Simulation summary

Within HSE06, AuAgIn3Sn (space group Pmm2) (3 GPa) is found to have a V/N of 23.4 Å³ per atom.
Au4Ag2ZnCd (space group I4/mmm) (+3% uniaxial strain along [110], other dimensions held) was studied in PBEsol (remark: without LO-TO splitting), where its highest Γ-point phonon frequency equals 153 cm^-1.
Al3NP2 (space group Imm2) was studied in AM05 (remark: doubtful: the gap is so narrow that the bands may be inverted), where its electron effective mass m* equals 0.34 m₀.
ordered ScSi0.5Ge0.5 (space group Pm) was studied in LDA (remark: doubtful: it includes the strain energy of another functional's geometry), where its E_mix (ref. ScSi and ScGe, both Cmcm) equals 7.410 meV per atom.
Within revTPSS, NbWGe (space group P-62m) is found to have a calculated energy gap of 0.00 eV.
rock-salt magnesium selenide (biaxial ε∥ = -1%, (001) plane) was studied in PBEsol, where its V/N equals 19.9 Å³ per atom.
CaMg2PAs (space group P3m1) was studied in PBEsol, where its V/N equals 22.0 Å³ per atom.
When Ge (Fd-3m) is measured, the volume is 22.63 Å³/atom (diffraction). germanium (space group P42/mnm) was studied in LDA, where its V/N equals 25.2 Å³ per atom.
Within PBEsol, Ti2AlN (space group P63/mmc) ([0001], [11-20] shear strain component = +1.12%) is found to have a mean density of states in a window of roughly ±0.2 eV centred on EF of 0.456 states/eV per atom, an energy relative to the unstrained structure of 0.681 meV per atom and a shearing stress (τ) of 1.520 GPa.
aluminium antimonate (space group P3121) was studied in r2SCAN+D4, where its enthalpy of formation equals -2.08 eV per atom.
Sc2Te (space group I4/mmm) (biaxial ε∥ = +3%, (001) plane) was studied in PET-OMat-S (machine-learned potential) (remark: without LO-TO splitting), where its highest Γ-point phonon frequency equals 251 cm^-1.
Within r2SCAN, Sr3TiAl2O9 (space group P-3m1) (biaxial ε∥ = +1%, (0001) plane) is found to have a strain perpendicular to the (0001) plane of -0.612 %.